Zr2Sb in I4/mmm / DFT (PBE) / rigidity modulus 32 GPa / Young's modulus 86 GPa
EuB2OF6 in P1 / r2SCAN meta-GGA / D$_{calc}$ 4.51 g/cc / energy relative to competing phases 37 meV/atom / cohesive energy 5.59 eV per atom
CsNbCl$_{3}$ in P6$_{3}$/mmc / DFT (PBE) / atomic volume 32 Å³ per atom
SrTi(BO$_{3}$)$_{2}$ in R$\bar{3}$ / r2SCAN meta-GGA / E$_{f}$ -3.0 eV per atom
YNiCu$_{4}$ in P$\bar{6}$m2 / r2SCAN meta-GGA / E$_{f}$ -0.2 eV per atom
CaSO$_{4}$ (calcium sulfate) in P4$_{2}$nm, NM calculation / r2SCAN meta-GGA / atomic volume 16 Å³ per atom; vs experiment: CaSO4 (Cmcm): volume 12.63 Å³/atom (diffraction)
MgSbAsO$_{6}$ in P312 / r2SCAN meta-GGA / atomic volume 11 Å³ per atom
LaOs$_{3}$BeB in P6$_{3}$/mmc / r2SCAN meta-GGA / total magnetic moment per atom 0.0 μB/atom
β-gallium(II) sulfide / r2SCAN meta-GGA / atomic volume 23 Å³ per atom; vs experiment: volume 21.57 Å³/atom (diffraction)
L12 Pt$_{3}$Sn in Pm$\bar{3}$m / r2SCAN meta-GGA / rigidity modulus 64 GPa / Young's modulus 176 GPa
Cs$_{2}$Co$_{2}$O$_{5}$ in R$\bar{3}$m, double counting: fixed, kelvin: 600 / PBEsol+DMFT at 600 K with no U on the anions and a fixed double counting / smaller of the magnetic-ion shares of the valence and conduction band edge states in DMFT, taken as 0 when no gap exists or a wide band sets it 0.0 %
NbSiSe$_{4}$Br$_{4}$ in P$\bar{1}$ / r2SCAN meta-GGA / total magnetic moment per atom 0.0 μB/atom